Computed values

[r²SCAN] CdMg2SSe2 (Imm2, no. 44): formation energy per atom = -1.27 eV atom⁻¹
[MS1] Ba3FeSn2O9 (P-3m1, no. 164): volume per atom = 13.7 A^3/atom
[MACE-MPA-0 (machine-learned potential)] Mo2AsP (Pmm2): volume per atom = 15.1 A^3/atom
[EAM (force field)] WAl8 (I4/mmm), +1% biaxial strain in the (001) plane (remark: doubtful: it relaxed to a cell whose proportions differ from the given one's by over 8%): ΔE vs. the undeformed cell = 0.926 meV atom⁻¹, ⟨σ∥⟩ (tension positive) = 0.847 GPa
[mBEEF] MnV2O2F8 (C2/m, no. 12), at 1 GPa: net spin moment = 0.38 Bohr magnetons per atom
[r²SCAN] Ca3Cd2AsP3 (Cm, no. 8): volume per atom = 22.8 A^3/atom
[GLLB-SC] α-quartz GeO2 (P3121, no. 152), +0.75% uniaxial strain along [1-100] (remark: doubtful): direction-averaged hole mass mh (harmonic mean) = 4.466 m_e
[r²SCAN] SrMnSn2O7 (Ama2, no. 40): net spin moment = 0.27 Bohr magnetons per atom
[r²SCAN] Mn5HgS4Se2 (P3m1, no. 156): net spin moment = 2.08 Bohr magnetons per atom
[PBEsol] Al (R-3m, no. 166), at 5 GPa: volume per atom = 15.4 A^3/atom [experiment: Al (Fm-3m) at ambient pressure: volume = 16.60 Å³/atom (diffraction)]
[DD-RSH-CAM] CuAu-type CuGaS2: computed minimum direct energy gap = 2.112 eV [experiment: CuGaS2 (chalcopyrite, I-42d): band gap = 2.43 eV]
[rev-vdW-DF2] Bi4P2Se3 (P-3m1, no. 164): formation energy per atom = -0.17 eV atom⁻¹
[r²SCAN] ZrTi6Sn4 (R-3m, no. 166), +1% biaxial strain in the (0001) plane: a-axis lattice constant = 5.762 Å, lattice parameter c = 22.45 Å, density ρ = 6.583 g/cc, mean nearest-neighbour distance = 2.826 Å, shortest bond length from Ti to its first coordination sphere = 2.804 Å, longest Ti–neighbour distance in the first coordination sphere = 3.147 Å
[LDA] FePd3B4 (Pmm2, no. 25), spins up-up-down (remark: doubtful): energy relative to the FM-initialized state = -2.571 meV per Fe atom
[PBEsol] Ca2BiScS5 (Cmc21), at 6 GPa: volume per atom = 20.6 A^3/atom
[PBEsol] YCr3Ni2 (P6/mmm, no. 191): volume per atom = 13.7 A^3/atom
[PET-OMat-S+D3(BJ) (machine-learned potential)] NaAlSe2 (I-42d, no. 122), -0.8% uniaxial strain along [110] (remark: doubtful: it relaxed to a cell whose proportions differ from the given one's by over 8%): volume per atom = 25.1 A^3/atom [experiment: unstrained NaAlSe2 (C2/c): volume = 24.88 Å³/atom (diffraction)]
[BEEF-vdW] Cr4CoGaS8 (F-43m, no. 216): largest single-site spin moment (m_max) = 2.831 μ_B
[LDA] L10 NiPt (remark: doubtful): volume per atom = 12.4 A^3/atom
[PBEsol] Ti4NiGaN2 (P-6m2, no. 187): D(E) averaged from about 0.2 eV below to about 0.2 eV above EF = 0.715 states/eV per atom
[r²SCAN] YNi7Al4 (Pm): D(E) averaged from about 0.4 eV below to about 0.4 eV above EF = 0.463 states/eV per atom
[PBEsol] CaLaZn (I4mm): D(E) averaged from about 0.2 eV below to about 0.2 eV above EF = 0.815 states/eV per atom, average electron speed at the Fermi level = 2.911 10⁵ m/s
[PBEsol+DMFT] HfMoWN3 (Imm2, no. 44), at 7.5 GPa: maximum PM-phase persistent d-shell moment = 0.157 μ_B, instantaneous d-shell moment (maximum over sites) = 1.672 μ_B, quasiparticle mass enhancement = 1.086
[HSE06] B3AlP3As (Pmm2, no. 25): computed minimum direct energy gap = 0.803 eV
[optB88-vdW] zinc blende CdS: conduction-band effective mass = 0.10 m_e [experiment: CdS (P63mc): electron mass = 0.2 m_e (at Γ)]
[HSEsol] Mo4AlGeC2 (P-6m2, no. 187), +2.4% biaxial strain in the (10-10) plane, other dimensions held: computed energy gap = 0.00 eV
[optB88-vdW] MgCoIrSn (F-43m, no. 216): volume per atom = 15.6 A^3/atom
[MACE-MPA-0 (machine-learned potential)] VPd4Si5 (P3m1, no. 156): incompressibility = 131 GPa
[r2SCAN+D3(BJ)] C2Cl4N3P (Cmcm), at 1.5 GPa: volume per atom = 17.6 A^3/atom
[r²SCAN] TaMo6 (I4/mmm): a-axis lattice constant = 3.167 Å, lattice parameter c = 22.25 Å, density ρ = 11.26 g/cc, mean nearest-neighbour distance = 2.723 Å, d_min(Mo–any atom) = 2.712 Å
[PBEsol] Rb2Ag2SnSe4 (C222): volume per atom = 29.9 A^3/atom
[EAM (force field)] TaCo (Pm-3m, no. 221) (remark: not the ground state): volume per atom = 14.1 A^3/atom